According to PBEsol, LuInSn<sub>2</sub> intermetallic (P4/nmm, tetragonal) has a cell volume per atom of 23.9 Å^3/atom.
According to AM05, the calcium indium chloride CaInCl<sub>3</sub> (R3m, rhombohedral) has a cell volume per atom of 31.9 Å^3/atom.
At the r²SCAN+rVV10 level, HfCuPb intermetallic (P6<sub>3</sub>/mmc, hexagonal) shows a cell volume per atom of 18.8 Å^3/atom.
According to r2SCAN, the magnesium nickel gallium oxide Mg<sub>2</sub>NiGaO<sub>6</sub> (R3, rhombohedral) (ε<sub>biax</sub> = +1% in the (0001) plane) has a cell volume per atom of 9.6 Å^3/atom.
Experiment gives CdIn2O4 (Fd-3m) a volume of 13.75 Å³/atom (diffraction). According to PBEsol, cubic spinel CdIn<sub>2</sub>O<sub>4</sub> has a cell volume per atom of 13.8 Å^3/atom.
At the PET-OMat-S (machine-learned potential) level, ordered Hf<sub>1.5</sub>Zr<sub>2.5</sub>Zn (Amm2, orthorhombic) shows a cell volume per atom of 21.3 Å^3/atom.
According to PBEsol, the magnesium cadmium zinc telluride MgCd<sub>2</sub>Zn<sub>4</sub>Te<sub>7</sub> (R3m, rhombohedral) (ε<sub>biax</sub> = -0.75% in the (0001) plane) has a cell volume per atom of 30.1 Å^3/atom.
At the PBEsol level, the hafnium zirconium molybdenum oxide HfZrMo<sub>4</sub>O<sub>16</sub> (C2, monoclinic) (ε<sub>biax</sub> = +1% in the (001) plane) shows a cell volume per atom of 13.0 Å^3/atom.